Li2Sr2CTe (Pmn21), (100) surface, 4.1 Å film
functional: PBEsol
mean distance to the nearest neighbour: 2.408 Å
distance between the film's outermost nuclei: 3.147 Å
shortest distance between two atoms: 2.121 Å

trigonal ordered In0.5Ga0.5P0.5Sb0.5 (P3m1)
functional: PBEsol
volume: 26.9 Å³ per atom

rock-salt PbSe (Fm-3m), neutral Se-on-Pb antisite, 32-atom cell, Pb-rich
functional: PBEsol
remark: doubtful: it includes the strain energy of another functional's geometry
defect formation energy: 3.77 eV

trigonal ordered PtSSe0.5Te0.5 (P3m1), neutral missing S atom (VS) (site 2 of 2), 24-atom cell
functional: rev-vdW-DF2
mean outward shift of the defect site's first shell of neighbours: 0.033 Å
largest shift of a host atom: 0.142 Å

chalcopyrite zinc germanium arsenide, neutral missing Zn atom (VZn), 32-atom cell, from the pure elements
functional: SevenNet-0+D3(BJ) (machine-learned potential)
defect formation energy: 1.15 eV

tetragonal Mg2SnZrO6 (magnesium tin zirconium oxide) (I4/m)
functional: PBE
remark: doubtful: it includes the strain energy of another functional's geometry
energy of formation: -2.28 eV per atom

Ge2BiSb3Te8 (Pm), sheet, 1 layer
functional: HSE06@PBE
remark: doubtful
ionization potential: 5.32 eV

tetragonal KLaTi2O6 (potassium lanthanum titanium oxide) (I-42m), (100) surface, 5.5 Å film
functional: PBE
ionization potential: 4.99 eV

orthorhombic InGaAl4P6 (indium gallium aluminum phosphide) (C222)
functional: PBE+D3
remark: doubtful
mean electron mass: 0.36 electron masses

Rb2SrZnF6 (P4/mmm)
functional: PBEsol
lattice constant a: 4.519 Å
lattice constant c: 8.593 Å
density: 4.145 g/cm³
mean distance to the nearest neighbour: 2.288 Å
mean distance from Sr to its 6 nearest neighbours: 2.307 Å

orthorhombic NbWB2 (niobium tungsten boride) (Amm2), (010) surface, 4.8 Å film
functional: LDA
work function: 4.57 eV

triclinic LiGaMo2O8 (lithium gallium molybdenum oxide) (P-1)
functional: PBEsol
lattice constant a: 6.720 Å
lattice constant b: 7.155 Å
lattice constant c: 7.193 Å
experiment: a = 6.723, b = 7.098, c = 7.258 Å (single crystal, 293 K, single-crystal diffraction, on the paper's own axes)